First-principles data

6H-perovskite Ba3CaIr2O9 (#194) / DFT (r2SCAN) / density 7.42 g/cm³ / energy above competing phases 8 meV/atom / cohesive energy 5.40 eV/atom / states at Fermi level 0.22 per eV per atom
MnNaO6WY (#4) / hybrid DFT (HSE06) / calculated band gap 3.5 eV
Li2O9Pt2Ti2 (#2) / DFT (r2SCAN) / formation energy -2.0 eV per atom
Be4GeN4 (P42/nmc) / DFT (r2SCAN) / volume 8 Å³ per atom
Cs2Se4SnZn (#15) / r2SCAN+rVV10 / density 4.76 g/cm³ / energy above competing phases -12 meV/atom / cohesive energy 3.24 eV/atom
normal spinel Mg2TiO4 (Fd-3m) / DFT (PBEsol) / bulk modulus 160 GPa [experiment: bulk modulus 166 GPa (cubic inverse spinel, powder, 300 K, high-pressure XRD)]
MoN2Ti (#62) / DFT (PBEsol) / net magnetic moment 0.0 μB per atom
Ni9O12V2 (#12), start: r²SCAN / spin-polarised G0W0 from r2SCAN / margin from the conduction edge up to the lowest empty d level by G0W0 from r2SCAN 0.00 eV
AuCo3Ga2 (#51) / DFT (r2SCAN) / formation energy 0.0 eV per atom
rocksalt MgSe (#225), carriers: both / HSE06 with spin-orbit coupling where it matters, averaged at 300 K, over all directions / mean hole mass in HSE06 0.90 mₑ
CoCuRu(0001) surface (#156) / DFT (r2SCAN) / adsorption energy of whole H2O in r2SCAN -0.31 eV
KLa8AlTi3Ta8O40 (P-1) / DFT (r2SCAN) / net magnetic moment 0.0 μB per atom